Calculated properties

Calculations on LaY5Bi6 [C2/m] with BEEF-vdW yield a theoretical bandgap energy of 0.00 eV.
Calculations on iron trigallide [P42/mnm] with hybrid DFT (HSE06) yield a theoretical bandgap energy of 0.94 eV.
With mBEEF, we obtain for C5H8F4N2O [C2/c] (external pressure of 1.5 GPa) a theoretical bandgap energy of 4.95 eV.
With hybrid DFT (HSE06), we obtain for Hf2SnGeO8 [I-4m2] (+0.75% shear strain between [110] and [001]) a theoretical bandgap energy of 5.00 eV.
Calculations on ordered BiScSe2Te0.25S0.75 [Pm] with r²SCAN0 yield a theoretical bandgap energy of 2.13 eV.
With DFT (r2SCAN), we obtain for ordered AlP0.5Sb0.5 [I-42d] (uniaxial [100] strain of -1.6%) a theoretical bandgap energy of 1.48 eV.
In the lab, Mo (Im-3m) shows a band gap of 0 eV (a metal, no gap). With hybrid DFT (HSE06), we obtain for molybdenum [I4/mmm] a theoretical bandgap energy of 0.00 eV.
With hybrid DFT (HSE06), we obtain for VCoGe2 [P4/nmm] (ε_biax = +0.5% in the (001) plane) a theoretical bandgap energy of 0.00 eV.
With HISS, we obtain for BaAg2AlS4 [I-42m] a theoretical bandgap energy of 0.00 eV.
With DFT-LDA, we obtain for W2RuNi [P4/mmm] a theoretical bandgap energy of 0.00 eV.
Calculations on Ba3ZrTi2O9 [P-3m1] with PBEsol+U yield a theoretical bandgap energy of 2.34 eV.
Calculations on AgPbSeBr [P4/nmm] with HISS yield a theoretical bandgap energy of 0.00 eV.
As measured, ZnO2 (Pa-3) has a band gap of 4.5 eV (nanostructure, optical measurement). With TPSS, we obtain for ZnO2 [P42/mnm] a theoretical bandgap energy of 0.00 eV.
Calculations on CsRb2Au3Sb2 [R-3m] with DFT (PBEsol) yield a theoretical bandgap energy of 0.98 eV.
When Mg3P2 (Ia-3) is measured, the band gap is 1.6 eV (approximate value). Calculations on magnesium phosphide [C2/m] with DFT (r2SCAN) yield a theoretical bandgap energy of 1.83 eV.
Calculations on sodium manganese dioxide [P2/c] (uniaxial [001] strain of -1.5%) with hybrid DFT (HSE06) yield a theoretical bandgap energy of 3.38 eV.
Calculations on Li4RhO4 [I4/m] with DFT (PBEsol) (remark: doubtful: the gap is so narrow that the bands may be crossed or inverted) yield a theoretical bandgap energy of 0.03 eV.
With DFT (PBEsol), we obtain for TaTiNb5Pd [Immm] (under uniaxial strain of +2.4% in the [100] direction, other dimensions fixed) a theoretical bandgap energy of 0.00 eV.
With M06-SX, we obtain for AgSe2O5 [C2/c] (ε_biax = -4.5% in the (001) plane) a theoretical bandgap energy of 0.00 eV.
Calculations on Ca4Co3Ir3Pb2 [R-3m] (+3% biaxial strain in the (0001) plane, other dimensions held) with vdW-DF yield a theoretical bandgap energy of 0.00 eV.
In the lab, HgS (hexagonal, P3121) shows a band gap of 2.0 eV (300 K). With hybrid DFT (HSE06), we obtain for HgS [P42/mnm] a theoretical bandgap energy of 0.56 eV.
Calculations on RbZnSeH [R-3m] with mBJ yield a theoretical bandgap energy of 3.57 eV.
Calculations on ZrSnPtSe3Te3 [Cm] (ε_biax = +0.8% in the (100) plane) with rVV10 yield a theoretical bandgap energy of 0.00 eV.
Calculations on NiSeBr [C2/m] with TPSSh yield a theoretical bandgap energy of 0.64 eV.